DFT results

crystal & symmetry & case & experimental value & functional & remark & result \\
\hline
Ca3 Ga2 O6 & I4/mmm & -2% uniaxial strain along [100] & - & r2SCAN & - & c-axis lattice parameter 19.08 Å; D_calc 4.362 g/cm3; mean distance to the closest neighbouring atom 2.007 Å; minimum first-shell distance around O 1.861 Å; maximum distance from O to its first-shell neighbors 1.947 Å; average strain perpendicular to the loading direction 0.946 % \\
lanthanum zirconate & P2₁ & - & La2Zr2O7 (Fd-3m): formation enthalpy -4102 kJ/mol (powder, 298 K, high-temperature oxide melt drop solution calorimetry) & HSE06 & doubtful: it includes the strain energy of another functional's geometry & formation energy from the elements -3.61 eV per atom \\
Al1 Ga2 Ni1 Ru2 Ti3 & Amm2 & - & - & SevenNet-0 (machine-learned potential) & - & Hill shear modulus 29.65 GPa; Young's modulus (Voigt–Reuss–Hill average) 83.49 GPa; Poisson's ratio (Hill) 0.408; polycrystalline P-wave velocity 5.181 km/s; polycrystalline transverse sound velocity 2.042 km/s; θD from elastic constants 280.5 K \\
C₄H₁₂AuN₂O₆ & C2/c & - & - & TM & doubtful: it includes the strain energy of another functional's geometry & formation energy from the elements -0.56 eV per atom \\